DFT results

GeSiTa2Zr2 in Imma / PBEsol / volume per atom 18.0 A^3/atom
Si6V2W in C222 / r²SCAN-L / volume per atom 12.9 A^3/atom
Ga2Li2S2SeTe in C2 / PET-OMAD-S+D3(BJ) (machine-learned potential) / volume per atom 21.5 A^3/atom
CdPtSn2O6 in Cmmm, -1.5% uniaxial strain along [001] / r2SCAN / volume per atom 12.5 A^3/atom
NiGe (nickel monogermanide) in P6/mmm / r2SCAN / volume per atom 13.9 A^3/atom; vs experiment: NiGe (Pnma): volume 13.40 Å³/atom (diffraction)
VIr2Zn in P4/mmm, -1% biaxial strain in the (001) plane / HSE06 / volume per atom 13.6 A^3/atom
Y3LuCo4 in Cm, at 7.5 GPa / r²SCAN+SOC / volume per atom 18.1 A^3/atom
B19 MoRh in Pmma, -1.2% uniaxial strain along [010] / HSE06 / volume per atom 14.1 A^3/atom